DFT results

We ran LDA on rhombohedral lithium tantalum oxide (Li7TaO6) (R3) (under uniaxial strain of +1.5% in the [0001] direction) and found that its ⟨ε⊥⟩ is -0.424 %.

When NiAs-type PdSb (initial space group P63/mmc) is calculated with r²SCAN, the formation energy is -0.44 eV atom⁻¹.

When ilmenite-type MgSnO3 is calculated with LDA (remark: doubtful: it includes the strain energy of another functional's geometry), the formation energy is -2.27 eV atom⁻¹.

When orthorhombic tantalum vanadium oxide (TaVO4) (Pmmm) is calculated with PET-OMat-S (machine-learned potential), the GH is 79.03 GPa, the Young's modulus (Voigt–Reuss–Hill average) is 209.0 GPa, the Poisson's ratio (Voigt–Reuss–Hill average) is 0.323, the polycrystalline longitudinal sound velocity is 6.538 km s⁻¹, the transverse acoustic velocity vT in polycrystalline form is 3.347 km s⁻¹ and the Debye temperature from elastic wave velocities is 493.0 K.

When H4AsF (P63mc) is calculated with PBE, the theoretical density is 0.982 g/cm3, the average distance from each atom to its closest neighbor is 1.348 Å and the average distance from the As site to its 4 nearest neighbors is 1.689 Å.

We ran r²SCAN on tetragonal tungsten ruthenium nitride (WRuN) (P4/nmm) (under uniaxial strain of +1.2% in the [100] direction) and found that its theoretical energy band gap is 0.00 eV.

We ran PBE on wurtzite AlP and found that its theoretical density is 2.304 g/cm3, its average distance from each atom to its closest neighbor is 2.382 Å, its length of lattice vector a is 3.888 Å, its cell parameter along the c axis is 6.382 Å and its average distance from the P site to its 4 nearest neighbors is 2.385 Å. Experimentally, AlP (cubic, F-43m) has a density of 2.4 g/cm³ (300 K).

We ran PBE on tetragonal cadmium zinc selenide (Cd2ZnSe3) (I-4m2) (-3% (001) biaxial strain, out-of-plane dimension fixed) and found that its average distance from each atom to its closest neighbor is 2.540 Å, its shortest Cd–neighbor distance in the first coordination shell is 2.620 Å and its maximum first-shell Cd–neighbour separation r_max is 2.625 Å.

When LiMnAs (P4/nmm) is calculated with r²SCAN, the maximum spin magnetic moment on a single atom is 3.877 Bohr magnetons. Experimentally, it has an ordered moment of 3.72 μB (for Mn, at 1.6 K, by neutron diffraction, on a powder).

When cubic mercury telluride (HgTe) (F-43m) (external pressure of 3 GPa) is calculated with PBE+D3, the mean atomic volume is 33.5 Å3/atom. Experiment gives HgTe (F-43m) at ambient pressure a volume of 33.85 Å³/atom (diffraction).

When YSi2TaO8 (I-4m2) is calculated with LDA, the theoretical energy band gap is 3.38 eV.

When monoclinic palladium chromium oxide (PdCrO2) (C2/m) (under uniaxial strain of +3% in the [010] direction) is calculated with PBE, the maximum first-shell Cr–neighbour separation r_max is 1.998 Å and the ⟨ε⊥⟩ is -0.695 %.

We ran rSCAN on MoAsBr (P-6m2) and found that its electronic DOS in a window of about ±0.2 eV centered on the Fermi energy is 0.865 states/eV per atom.

We ran PBE on tetragonal Zn2SeTe (P-4m2) and found that its hole effective mass mh* harmonically averaged over directions is 0.181 m₀.

We ran PBE on a 2D sheet of TiMoS2Se2 and found that its electron work function is 5.19 eV.

When MgSnAs2 (R3m) (-1.5% uniaxial strain along [0001]) is calculated with PBE (remark: doubtful), the electronic DOS in a window of about ±0.2 eV centered on the Fermi energy is 0.074 states/eV per atom.

When AlMoCo4 (F-43m) is calculated with EAM (force field) (remark: without LO-TO splitting), the maximum zone-center phonon frequency (no LO-TO splitting) is 404 cm^-1.

When trigonal indium aluminum phosphide (InAlP2) (P3m1) is calculated with LDA, the mean atomic volume is 22.2 Å3/atom.

When a 2D sheet of calcium tin oxide (CaSnO2) is calculated with PBE, the ionisation energy is 3.83 eV.

We ran PBE+D3(BJ) on a 2D sheet of calcium mercury chloride (CaHgCl4) and found that its ionisation energy is 7.76 eV.

When orthorhombic Pd-Au-Cu-Sn compound Pd4AuCuSn2 (Amm2) is calculated with WC, the electronic DOS in a window of about ±0.2 eV centered on the Fermi energy is 0.408 states/eV per atom.

When cubic tungsten silicide (WSi2) (Fm-3m) is calculated with PBEsol, the mean atomic volume is 16.6 Å3/atom. Experiment gives WSi2 (I4/mmm) a volume of 13.48 Å³/atom (diffraction).

When a 2D sheet of ScSbSe2Te is calculated with PBE (remark: without LO-TO splitting), the maximum zone-center phonon frequency (no LO-TO splitting) is 251 cm^-1.

We ran r²SCAN on hexagonal magnesium zinc selenide (MgZnSe2) (P63mc) (+3.6% equibiaxial strain in (0001)) and found that its mean atomic volume is 25.5 Å3/atom.